Simulation summary

rammelsbergite (NiAs2) in Pnnm
functional: PBEsol
volume per atom: 16 A^3/atom
measured: volume = 16.29 Å³/atom (diffraction)

2-manganese tetraphosphide, (010)-plane biaxial strain: -2%
functional: LDA
volume per atom: 13 A^3/atom
measured: unstrained MnP4 (P-1): volume = 14.61 Å³/atom (diffraction)

Pb3SrTa2O9 in #176
functional: SevenNet-0 (machine-learned potential)
volume per atom: 17 A^3/atom

Cu2SnCl6 in #146, (0001)-plane biaxial strain: +1.5%
functional: r2SCAN+D3(BJ)
volume per atom: 23 A^3/atom

Pb2SnI6 in #12
functional: r2SCAN+rVV10
volume per atom: 42 A^3/atom

NbAlCo4 in F-43m
functional: PET-OMat-S (machine-learned potential)
volume per atom: 12 A^3/atom

Ti5CuAl4 in #123
functional: PBEsol
volume per atom: 15 A^3/atom

YZrIn in #194
functional: MS1
volume per atom: 25 A^3/atom

Sr2Ag2Al in #71
functional: MS-B86bl
volume per atom: 28 A^3/atom

Zn2Sn2SbP3 in #5
functional: PET-OMAD-S (machine-learned potential)
volume per atom: 24 A^3/atom

ruthenium, +3% uniaxial deformation along [0001]
functional: PBEsol
volume per atom: 14 A^3/atom
measured: unstrained Ru (P63/mmc): volume = 13.55 Å³/atom (diffraction)

Ru4Al3In9 in P1
functional: r2SCAN
volume per atom: 21 A^3/atom

CaNi4S2O6 in #164
functional: r2SCAN
volume per atom: 12 A^3/atom

γ-TiCu
functional: optB88-vdW
volume per atom: 14 A^3/atom
measured: volume = 14.22 Å³/atom (diffraction)

NdInOSe2 in P4/nmm
functional: HSE06
volume per atom: 22 A^3/atom

LaHfNbO6 in P-31c
functional: r2SCAN+D3(BJ)-ATM
volume per atom: 14 A^3/atom

HgZn4STe4 in #82
functional: HSE06
volume per atom: 28 A^3/atom

L12 FePd3 in Pm-3m
functional: r2SCAN
volume per atom: 14 A^3/atom

lead(II) oxide in #198
functional: WC
volume per atom: 19 A^3/atom
measured: PbO (P4/nmm): volume = 19.88 Å³/atom (300 K, diffraction)

LaYSiSe in #160
functional: LDA
volume per atom: 25 A^3/atom

BaPdO3 in #194
functional: vdW-DF-C09
volume per atom: 14 A^3/atom

Ta2NbCN2 in Cm
functional: r2SCAN
volume per atom: 11 A^3/atom

SrMgZnGa2 in I-4m2, +1.5% biaxial strain in the (110) plane
functional: PET-MAD-S 1.6 (machine-learned potential)
volume per atom: 22 A^3/atom

Ti2InN in P63/mmc
functional: r2SCAN+rVV10
volume per atom: 14 A^3/atom

BaIr in R-3m, at 2 GPa
functional: PBEsol
volume per atom: 32 A^3/atom

Ti3CoIr2Al6 in #65
functional: HISS
volume per atom: 14 A^3/atom

CdAgRhH6 in F-43m
functional: r2SCAN
volume per atom: 9 A^3/atom

LiCu3TiTe4 in #215, (111)-plane biaxial strain: +1.5%
functional: HSEsol+SOC
volume per atom: 25 A^3/atom

HGaO2 in #160
functional: MACE-MPA-0 (machine-learned potential)
volume per atom: 9 A^3/atom
measured: HGaO2 (Pnma): volume = 8.21 Å³/atom (303 K, diffraction)

Mg2Pb3S5 in #166
functional: MACE-MPA-0 (machine-learned potential)
volume per atom: 23 A^3/atom

Ta2Mo in #123
functional: r2SCAN
volume per atom: 17 A^3/atom

WPt8 in #139
functional: LDA
volume per atom: 15 A^3/atom